First-principles data

Crystal & Symmetry & System & Functional & Result & lab value \\
\hline
2H-lead(II) iodide & - & - & r2SCAN+rVV10 & formation enthalpy -0.73 eV per atom & formation enthalpy -175.5 kJ/mol (standard enthalpy quoted from a thermochemical table) \\
CsNdS₂ & R3̄m & electrons in the conduction band & HSE06 hybrid DFT & S at carrier concentration 1e+18 cm⁻³ and T = 300 K -518 μV K⁻¹; S at carrier concentration 1e+19 cm⁻³ and T = 300 K -321 μV K⁻¹; S at carrier concentration 1e+20 cm⁻³ and T = 300 K -142 μV K⁻¹; S at carrier concentration 1e+21 cm⁻³ and T = 300 K -37 μV K⁻¹ & - \\
half-Heusler CoGeV & - & - & r2SCAN meta-GGA & mean vibrational wavenumber of the V sublattice 257 cm^-1; mean vibrational wavenumber of the Co sublattice 256 cm^-1; mean vibrational wavenumber of the Ge sublattice 209 cm^-1 & - \\
HgSnSe & P3m1 & electrons & HSE06 + SOC & S at carrier concentration 1e+18 cm⁻³ and T = 600 K -27 μV K⁻¹; S at carrier concentration 1e+19 cm⁻³ and T = 600 K -28 μV K⁻¹; S at carrier concentration 1e+20 cm⁻³ and T = 600 K -39 μV K⁻¹; S at carrier concentration 1e+21 cm⁻³ and T = 600 K -62 μV K⁻¹ & - \\